{"formula": "TiW3Zr2C6", "sg": "P4mm, #99", "case": "+2% (100) biaxial strain", "xc": "vdW-DF", "DOS near EF (about ±0.4 eV) [states/eV per atom]": 0.390}
{"formula": "2H-YCuO2", "sg": "P63/mmc", "case": "-4.5% biaxial strain in the (0001) plane", "xc": "MN15-L", "effective mass of electrons [m₀]": 0.66}
{"formula": "Au2LiSb", "sg": "P4/mmm", "xc": "PBEsol", "mean atomic volume [Å3/atom]": 18.2}
{"formula": "RuCaO4", "sg": "I4_1/amd, #141", "xc": "SCAN", "magnetic moment [μB/atom]": 0.00}
{"formula": "C10H10O4Te2", "sg": "P-1, #2", "xc": "TPSSh", "theoretical Eg [eV]": 3.30}
{"formula": "rhombohedral NbKO3", "sg": "R3m, #160", "case": "-4.5% (11-20) biaxial strain", "xc": "LDA", "mean atomic volume [Å3/atom]": 11.8, "experimental value": "unstrained NbKO3 (P4mm): volume 12.98 Å³/atom (diffraction)"}
{"formula": "Co7Rh", "sg": "Fm-3m, #225", "xc": "WC", "DOS near EF (about ±0.2 eV) [states/eV per atom]": 1.264, "spin polarization ratio near the Fermi energy [%]": -58.42, "maximum local spin moment [Bohr magnetons]": 1.837, "MAE (positive for easy axis) [meV atom⁻¹]": 0.000, "uniaxial magnetocrystalline anisotropy constant Ku (positive for easy axis) [MJ/m³]": 0.000, "mL (most magnetic element) [Bohr magnetons]": 0.086}
{"formula": "hexagonal FeGe", "sg": "P6/mmm, #191", "case": "uniaxially strained by -1.5% along [0001]", "xc": "MACE-MPA-0 (machine-learned potential)", "mean atomic volume [Å3/atom]": 14.0, "experimental value": "unstrained FeGe (P213): volume 12.89 Å³/atom (diffraction)"}